First-principles data

Task: estimate the r2SCAN meta-GGA result for CaAu5 (F-43m).
Answer: mean atomic volume 19.7 Å³/atom

Q: What does GGA-PBEsol give for rock-salt NbC (Fm-3m)?
A: The cell length a is 4.448 Å, the calculated density is 7.920 g/cc, the mean distance to the closest neighbouring atom is 2.224 Å and the average distance from Nb to its 6 nearest neighbors is 2.224 Å.
In the lab, it shows a = 4.467 Å (X-ray diffraction) and a density of 7.8 g/cm³ (fcc, pyrolytic deposit).